formula & space group & system & theory & remark & net moment [μB/atom] & measured \\
\hline
CaCo₂Si₂ & I4/mmm & lattice fixed to that of CaAg₂Si₂ & rSCAN & - & 0.30 & - \\
ScTi & P-3m1 & SL with (m, n) = (2, 2) & r2SCAN & doubtful & 0.33 & - \\
Sc₆Co₄NiPd & I4/mmm & - & r²SCAN+rVV10 & - & 0.15 & - \\
PrAuSn & P6₃mc & lattice fixed to that of PrAuGe & optPBE-vdW & - & 0.71 & - \\
ScV₃O₄Cl₄ & Fmm2 & - & rVV10 & - & 0.50 & - \\
Cr2Pt3 & I4/mmm & - & r²SCAN+SOC & doubtful & 1.07 & - \\
VTe₂ & P-3m1 & - & PBEsol & - & 0.39 & - \\
Au₂RuBr₆ & R-3 & - & r2SCAN & - & 0.21 & - \\
ilmenite NiTiO₃ & - & -1% [0001] uniaxial strain & SCAN+rVV10 & not the ground state & 0.40 & unstrained NiTiO3 (R-3): saturation moment per atom 0.446 μB (in a saturating field, 1.5 K, pulsed-field magnetisation) \\
Ru₃NbN₄ & Pm-3m & - & PBEsol & doubtful & 0.12 & - \\
Ni₂SiO₄ spinel & - & biaxial ε_∥ = +3%, (111) plane & r²SCAN0 & - & 0.57 & - \\
MnSiO₃ & R-3 & biaxial ε_∥ = +1.6%, (0001) plane & PBEsol+SOC & - & 0.00 & - \\
Mn5Ge & Cmmm & - & WC & doubtful & 0.50 & - \\
CoNiIr₄ & P4/mmm & - & LDA & - & 0.19 & - \\
FeRh2In & R-3m & +1% biaxial strain in the (0001) plane & PBEsol & not the ground state & 0.00 & - \\
RuCoPbO₆ & P312 & P = 2 GPa & r2SCAN & - & 0.15 & - \\
Fe₂CrCSn & P4/mmm & -3% [001] uniaxial strain & HSE06 & - & 1.87 & - \\
Fe₈Co₂InSn & I4/mmm & - & r2SCAN & - & 2.11 & - \\
Ti₃Cu₄ & I4/mmm & +0.5% [001] uniaxial strain & HISS & - & 0.09 & - \\
LaMnSbO₆ & P312 & biaxial ε_∥ = -3%, (10-10) plane & LDA & - & 0.33 & - \\
NiMoO₃ & R-3 & biaxial ε_∥ = +1%, (0001) plane & HSE06 & doubtful: the run may have ended in a false, metastable or unconverged electronic or spin state & 0.20 & - \\
CrTaAs₂ & P-3m1 & - & r²SCAN+rVV10 & - & 0.00 & - \\
Pb₂Mn₂S₃Te & Pm & - & HSE06 & - & 0.00 & - \\
SrPdMnSi2 & F222 & - & HISS & - & 0.86 & - \\